Simulation summary

Formula & Symmetry & Case & Theory & Computed band gap [eV] & lab value \\
\hline
barium diselenide & Cmce, orthorhombic & - & HSE06+D3 & 2.29 & - \\
ZnGa2GeN4 & Pmn21, orthorhombic & - & G0W0 with spin-orbit coupling & 3.45 & ZnGa2GeN4 (alloy, P63mc): band gap = 3.02 eV \\
orthorhombic GeS & Pnma & - & hybrid DFT (HSE06) & 0.93 & band gap = 1.69 eV (orthorhombic layered, 80 K, optical absorption) \\
Na4LiAgAl2F12 & R3 & - & TASK & 6.04 & - \\
Cs6Rb2HfSnO8 & Pc & - & DFT (r2SCAN) & 3.15 & - \\
MgZnSi2P4 & C2, monoclinic & - & an optimally tuned hybrid with spin-orbit coupling & 2.18 & - \\
BaAgAlAs2 & Cccm & - & hybrid DFT (HSE06) & 0.85 & - \\
cubic spinel Zn2GeO4 & Fd-3m & - & DD-RSH-CAM with spin-orbit coupling & 4.90 & Zn2GeO4 (R-3): band gap = 4.9 eV (300 K) \\
BeCN2 & Cmc21, orthorhombic & start: r²SCAN & GW (G0W0 from r²SCAN) & 2.50 & - \\
Be6SiO8 & Cmc21 & - & hybrid DFT (HSE06) & 8.65 & - \\
GaAl3N4 & R3m, rhombohedral & start: r²SCAN & GW (G0W0 from r²SCAN) & 4.79 & Al0.75Ga0.25N (alloy, wurtzite, P63mc): band gap = 5.25 eV (film, 300 K, deep-UV photoluminescence) \\
Rb3Sc(PO4)2 & P-3m1 & - & G0W0 with spin-orbit coupling & 7.96 & - \\
Ba3LaLu2ScO9 & I4mm, tetragonal & - & DFT (r2SCAN) & 2.59 & - \\
Na2BiSbSe4 & C2, monoclinic & - & G0W0 with spin-orbit coupling & 0.68 & - \\
Zn3Sn2P4Te & F222, orthorhombic & - & hybrid DFT (HSE06) & 1.48 & - \\
Gd2ZrO5 & Cmcm, orthorhombic & - & DFT (r2SCAN) & 4.29 & - \\
ZnB2S4 & I-4, tetragonal & - & G0W0 with spin-orbit coupling & 4.12 & - \\
titanium(IV) oxide & C2/m, monoclinic & - & DFT (r2SCAN) & 3.32 & TiO2 (phase not stated): band gap = 3.1 eV (298 K) \\
Rb2NaBiF6 & P21/c & - & hybrid DFT (HSE06) & 6.45 & - \\
InGa2SnO6 & Pnnm, orthorhombic & - & DFT (r2SCAN) & 0.00 & - \\
Li2TiWO6 & R3, rhombohedral & - & r²SCANh & 5.00 & - \\
Na5Ca2SF2 & P-3m1, trigonal & - & DFT (r2SCAN) & 0.00 & - \\
Al2HfO5 & Cmcm, orthorhombic & - & TASK & 6.87 & - \\
W3Mo3S20 & Pm, monoclinic & - & DD-r²SCANH with spin-orbit coupling & 1.76 & - \\